Q: What does HSE give for trigonal V₂Hf₃CN₄ [P3m1, #156] (lattice parameters set to Nb₃V₂CN₄ values) (remark: doubtful)?
A: The magnetic moment per atom is 0.27 μB per atom.

Q: What does revTPSS give for orthorhombic AuRbS [Cmcm, #63]?
A: The computed smallest direct gap is 2.301 eV.

Task: estimate the r²SCAN result for triclinic Pt₂IBr₃ [P1, #1] (-2% (001) biaxial strain).
Answer: energy relative to the unstrained structure 1.482 meV atom⁻¹ and average in-plane normal stress (+ tensile, − compressive) -0.406 GPa

Q: What does PET-OMat-S (machine-learned potential) give for La4Pt2Si5Ge [Fmm2]?
A: The bulk modulus is 88 GPa.

Task: estimate the r²SCAN result for rhombohedral GaB₄P₅ [R3m, #160].
Answer: computed bandgap energy 0.00 eV

Task: estimate the HSE result for Cs3TaO2S2 [Imm2] (at 0.5 GPa).
Answer: computed smallest direct gap 4.205 eV

Task: estimate the rVV10 result for PtTa2S4Se2 [C2/m].
Answer: electronic DOS in a window of about ±0.2 eV centered on the Fermi energy 0.172 states/eV per atom, modulus of rigidity (Hill average) 22.16 GPa, isotropic Young's modulus in the Voigt–Reuss–Hill (VRH) scheme 57.22 GPa and Voigt-Reuss-Hill Poisson ratio ν_VRH 0.291

Task: estimate the r2SCAN+rVV10 result for AuBe5-type Ni₅Zr.
Answer: spin polarization near the Fermi level -53.83 % and highest spin magnetic moment among all atomic sites 0.659 μ_B

Task: estimate the TM result for monoclinic Bi₂AsSeS [C2/m, #12] (remark: doubtful: the gap is so narrow that the bands may be inverted).
Answer: orientationally averaged effective hole mass (harmonic average) 0.231 mₑ

Task: estimate the mBJ result for trigonal ZrBaAs₂O₈ [P3̄m1, #164].
Answer: computed smallest direct gap 5.000 eV

Task: estimate the r²SCAN result for hexagonal AlTaTiC [P6₃mc, #186].
Answer: lattice parameter a 3.059 angstrom, lattice parameter c 13.83 angstrom, crystal density 7.937 g/cc and mean NN distance 2.311 angstrom

Task: estimate the GGA-PBEsol result for monoclinic ZnCd₂O₃ [Cc, #9] (at 5 gigapascals).
Answer: computed bandgap energy 0.00 eV

Task: estimate the HSE06+D3(BJ) result for rhombohedral TiNBr [R3̄m, #166].
Answer: minimum optical phonon frequency ω_min at the Γ point (imaginary modes negative) 89.49 cm^-1

Task: estimate the GGA-PBEsol result for orthorhombic AgZnCsSe₂ [Cmme, #67].
Answer: ε∞ (isotropic average) 5.838 and n∞ (orientational average) 2.416

Q: What does HSE give for cubic Sr₃AsBr₃ [Pm3̄m, #221] (lattice parameters set to Sr₃SbBr₃ values)?
A: The minimum optical phonon frequency ω_min at the Γ point (imaginary modes negative) is 40.78 cm^-1.

Task: estimate the PBEsol+SOC result for tetragonal MnCuGdGe₂ [I4̄m2, #119].
Answer: electronic DOS in a window of about ±0.2 eV centered on the Fermi energy 0.529 states/eV per atom, highest spin magnetic moment among all atomic sites 6.789 μ_B and maximum absolute m_orb over all atomic sites 0.055 μ_B

Task: estimate the rVV10 result for monoclinic Hg₃CdO₄ [Pm, #6] (+1% (010) biaxial strain).
Answer: minimum optical phonon frequency ω_min at the Γ point (imaginary modes negative) 42.24 cm^-1

Q: What does HSEsol+SOC give for chalcopyrite InLiS₂ [I4̄2d, #122]?
A: The computed bandgap energy is 3.26 eV.
In experiments on InLiS2 (orthorhombic wurtzite-type (beta-NaFeO2 type), Pna21), the band gap is 3.72 eV (single crystal, 80 K, optical absorption edge).

Q: What does MACE-MPA-0 (machine-learned potential) give for rhombohedral Al₃PtLu₂ [R3̄m, #166]?
A: The E_form is -0.81 eV per atom.

Q: What does r2SCAN+D3(BJ) give for orthorhombic Li₃CsCl₄ [Cmmm, #65]?
A: The computed bandgap energy is 5.16 eV.

Task: estimate the GGA-PBEsol result for tetragonal GaO [I4/mmm, #139].
Answer: cell volume per atom 13.7 Å3/atom

Task: estimate the r²SCAN result for orthorhombic InRu₃Sc₂ [Cmmm, #65].
Answer: E_form -0.43 eV per atom

Q: What does r²SCAN give for weberite-type La3TaO7 [Cmcm] (+1% uniaxial strain along [100])?
A: The lattice parameter a is 11.31 angstrom, the b-axis lattice constant is 7.547 angstrom, the lattice parameter c is 7.750 angstrom, the crystal density is 7.125 g/cc, the mean NN distance is 2.162 angstrom and the shortest Ta–X distance (X in the first shell) is 1.995 angstrom.

Task: estimate the PET-OMat-S (machine-learned potential) result for tetragonal SnMnZn [P4/nmm, #129] (remark: not the ground state; without LO-TO splitting).
Answer: highest phonon wavenumber at q = 0 (without LO–TO splitting) 218 cm^-1

Q: What does r²SCAN give for AuPd [Pmmn] (remark: doubtful)?
A: The average band velocity magnitude at EF is 3.648 10⁵ m/s.

Q: What does sX-LDA give for emplectite (BiCuS₂) (uniaxial [001] strain of -2.4%, laterally clamped)?
A: The computed bandgap energy is 1.27 eV.
As measured, unstrained BiCuS2 (Pnma) has a band gap of 1.65 eV (approximate value).

Task: estimate the PET-OMAD-S (machine-learned potential) result for triclinic Sn₃Mg₄GeAs₈ [P1, #1] (remark: without LO-TO splitting).
Answer: highest phonon wavenumber at q = 0 (without LO–TO splitting) 292 cm^-1

Q: What does HSE give for Rb2PbCd2S4 [C2/m]?
A: The computed smallest direct gap is 2.802 eV.

Task: estimate the evGW0@r2SCAN result for cubic AuCaSrSb [F4̄3m, #216] (+0.75% uniaxial strain parallel to [100]).
Answer: computed bandgap energy 0.78 eV

Task: estimate the PBE0 result for CaAgPO4 [I-4].
Answer: computed smallest direct gap 5.332 eV

Task: estimate the PET-OMat-S (machine-learned potential) result for tetragonal Pt₂RhTi₃ [P4/mmm, #123].
Answer: bulk modulus 184 GPa

Q: What does r²SCAN give for palmierite-type Ba3Nb2O8 [R-3m] (-1% biaxial strain in the (10-10) plane)?
A: The cell volume per atom is 17.3 Å3/atom.
Measurements on unstrained Ba3Nb2O8 (R-3m) find a volume of 17.29 Å³/atom (diffraction).